Computed values

Hf$_3$AsN$_3$ (space group P$\bar{3}$1m)
functional: r2SCAN
crystal density: 9.74 g/cm^3
atomisation energy per atom: 6.75 eV atom⁻¹
density of states at the Fermi energy: 0.21 per eV per atom

TaO$_2$F (tantalum dioxyfluoride) (space group P$\bar{6}$m2)
functional: r2SCAN
net spin moment: 0.0 μ_B/atom

Nb$_2$CoOsSn$_2$ (space group I$\bar{4}$2d)
functional: r2SCAN
K$_0$: 160 GPa

ordered In$_{0.2}$Al$_{0.8}$N (space group I$\bar{4}$)
functional: r2SCAN
crystal density: 4.31 g/cm^3
formation energy ΔE$_{cp}$ relative to the most competing phases: 43 meV per atom
atomisation energy per atom: 5.35 eV atom⁻¹

Ca2Ta4C5 (space group P-3m1)
functional: r2SCAN
crystal density: 9.53 g/cm^3
formation energy ΔE$_{cp}$ relative to the most competing phases: 81 meV per atom
atomisation energy per atom: 7.18 eV atom⁻¹
density of states at the Fermi energy: 0.41 per eV per atom

CdCoS2 (space group I-42d)
functional: HSE06
calculated minimum direct energy gap: 3.43 eV
calculated band gap in the presence of spin-orbit coupling: 3.02 eV

Cr2Zr2TiO12 (space group P-1)
functional: r2SCAN
G: 49 GPa
elastic modulus (E): 127 GPa

K2S2O7 (space group C2/c)
functional: r2SCAN
atomic volume: 15 Å³/atom
experimental value: volume 14.95 Å³/atom (diffraction)

Al$_3$W$_4$N$_8$ (space group P6$_3$/mmc)
functional: r2SCAN
net spin moment: 0.0 μ_B/atom

AcVO$_4$(110) surface (space group P2$_1$/c)
functional: r2SCAN
ionization energy: 7.1 eV

LaPt$_2$Ga$_4$ (space group I4/mmm)
functional: r²SCAN+rVV10
K$_0$: 94 GPa

TlBa$_2$F$_5$ (space group Cm)
functional: r²SCAN+rVV10
atomic volume: 21 Å³/atom